First-principles data

Crystal & Symmetry & System & Functional & Remark & Result & measured \\
\hline
BiSbSe3 & - & sheet, +1.5% biaxial strain in its plane & r²SCAN+D4 & - & calculated VBM–CBM gap 0.8 eV & - \\
6H-SiC & P63mc & started as P63mc & Vashishta (force field) & - & average volume per atom 10 Å3/atom & volume = 10.36 Å³/atom (6-layer polytype, diffraction) \\
Li8PtO6 & R-3 & at 2.5 GPa & GGA-PBEsol & - & low-frequency dielectric constant 10 & - \\
ZrTi$_{2}$O$_{6}$ & C222 & - & rigid-ion Morse (force field) & - & average volume per atom 22 Å3/atom & - \\
PdNi3GeSi & Pmma & at 3 GPa & GGA-PBE & - & first-shell Pd bond distance (max.) 2.795 Å; change in cell volume -1.679 % & - \\
Ni$_{4}$SiGe$_{3}$ & Pm & - & GGA-PBEsol & - & shortest bond length from Si to its first coordination sphere 2.262 Å; first-shell Si bond distance (max.) 2.429 Å & - \\
double perovskite cesium silver indium bromide & - & - & LDA & - & average volume per atom 31 Å3/atom & - \\
MoSSe & - & free-standing 2D crystal & r²SCAN & - & a 3.251 Å; lattice constant b 5.626 Å; mean nearest-neighbour (NN) spacing 2.445 Å; out-of-plane distance between the outermost atoms 3.344 Å & - \\
GaB$_{2}$As$_{3}$ & Imm2 & under biaxial strain of +1% in the (001) plane, other dimensions fixed & PET-OMat-S (machine-learned potential) & - & strain energy E$_{s}$ 2.409 meV/atom; mean in-plane stress (negative in compression) 2.234 GPa & - \\
Cd2Hg2SeSTe2 & Pmm2 & (010) plane strained biaxially by -0.75% & PET-MAD-S 1.6 (machine-learned potential) & - & average volume per atom 31 Å3/atom & - \\
α-sodium cobalt oxide & - & +3% [1$\bar{1}$00] uniaxial strain, lateral dimensions fixed & WC & - & conduction-band effective mass 1.13 mₑ & - \\
RuCoCu4Al6 & P2/m & at 3 GPa & MACE-MPA-0 (machine-learned potential) & - & average volume per atom 14 Å3/atom & - \\
CdI2-type hafnium disulphide & - & +1.6% biaxial strain parallel to (0001) & LDA & - & strain energy E$_{s}$ 5.389 meV/atom; mean in-plane stress (negative in compression) 2.680 GPa & - \\
MoCrS$_{4}$ & P$\bar{6}$m2 & -1.2% biaxial strain parallel to (0001) & LDA & - & strain energy E$_{s}$ 4.333 meV/atom; mean in-plane stress (negative in compression) -3.707 GPa & - \\
Mn$_{2}$CoNi & Pmmm & -1% biaxial strain parallel to (001) & MEAM (force field) & - & strain energy E$_{s}$ 1.964 meV/atom; mean in-plane stress (negative in compression) -2.731 GPa & - \\
NaMgBi & P4/nmm & - & PBEsol+D3(BJ)-ATM & - & arithmetic mean of the Voigt and Reuss shear moduli 14.82 GPa; modulus of elasticity (Hill average) 38.05 GPa; single-crystal elastic constant C11 66.49 GPa; single-crystal elastic constant C12 7.92 GPa; single-crystal elastic constant C13 15.49 GPa & - \\
SnSiO$_{4}$ & I4$_{1}$/amd & - & MACE-MPA-0 (machine-learned potential) & - & average volume per atom 11 Å3/atom & - \\
Zn$_{3}$PbSn$_{2}$P$_{6}$ & P$\bar{4}$m2 & -1.2% biaxial strain parallel to (100) & SevenNet-l3i5 (machine-learned potential) & - & strain energy E$_{s}$ 2.443 meV/atom; mean in-plane stress (negative in compression) -1.373 GPa & - \\
LiMoN$_{2}$ & R3m & +1% biaxial strain parallel to (10$\bar{1}$0) & GGA-PBEsol & - & density of states within about 0.2 eV of the Fermi energy 0.640 states/eV per atom; average band velocity magnitude at E$_{F}$ 2.933 10⁵ m/s & - \\
Sn$_{2}$AlTaO$_{6}$ & P4/mmm & - & GGA-PBEsol & doubtful: it includes the strain energy of another functional's geometry & E$_{f}$ -2.3 eV per atom & - \\
HfTiW$_{2}$N$_{4}$O$_{4}$ & Cm & - & PET-OMat-S (machine-learned potential) & - & average volume per atom 14 Å3/atom & - \\
Zr6AlSiC4 & P-6m2 & - & PW91 & - & density of states within about 0.4 eV of the Fermi energy 0.288 states/eV per atom & - \\
Th2CeO6 & Immm & +1.6% uniaxial strain along [001] & GGA-PBEsol & doubtful & orientationally averaged effective hole mass (harmonic average) 1.240 mₑ & - \\
zinc-blende boron phosphide & - & +0.75% biaxial strain parallel to (001) & r²SCAN+D3(BJ)-ATM & - & average volume per atom 12 Å3/atom & unstrained BP (F-43m): volume = 11.77 Å³/atom (diffraction) \\